DFT results

compound, space group, case, method, remark, result, expt.
EuGeN2, #156, -, SCAN, -, computed bandgap energy 0.00 eV, -
Pd3Cd3Bi2, Pm, -, DFT-PBE, -, formation energy per atom -0.17 eV per atom, -
Co6B2Sn5, P-62m, -, DFT-PBE, -, cell length a 6.384 Å; unit-cell parameter c 5.267 Å, -
YCo3AlSi, P63/mmc, -, DFT-PBE, -, crystallographic density Dx 6.277 g cm⁻³; nearest-neighbor distance averaged over all atoms 2.457 Å; cell length a 5.224 Å; unit-cell parameter c 7.182 Å; avg. NN distance at the Co site (8 neighbors) 2.478 Å, -
HfS3, -, sheet, DFT (LDA), -, E_vac − E_VBM 6.06 eV, -
β-bismuth monoiodide, #12, [100] axis strained uniaxially by +3%, PBE+D3(BJ), -, E_strain 1.457 meV per atom; uniaxial stress (tension positive) 0.395 GPa, -
iron tellurate (Fe2TeO6), #136, FM state, DFT-HSE06, -, largest atomic spin magnetic moment 0.882 μ_B, "Fe2TeO6 (P42/mnm): ordered moment 4.19 μB (powder, for Fe, 4.2 K, neutron diffraction)"
SiGe, #164, (11-20) plane strained biaxially by +1.6%, DFT-PBE, -, E_strain 5.856 meV per atom; mean in-plane stress σ∥ (positive = tensile) 2.642 GPa, -
PbSiGe6, #38, [010] axis strained uniaxially by +0.8%, PBEsol+D3, -, average volume per atom 24.4 A^3/atom, -
Mo3TaS8, #187, -, optB88-vdW, -, "near-Fermi-level density of states (DOS, window half-width ≈ 0.4 eV) 0.179 states/eV per atom", -
Ta2Se8I, #97, -, PW91, doubtful: it includes the strain energy of another functional's geometry, formation energy per atom -0.55 eV per atom, -
antimony pentoxide (Sb2O5), #14, -, DFT-r2SCAN, doubtful, average electron effective mass 0.25 mₑ, -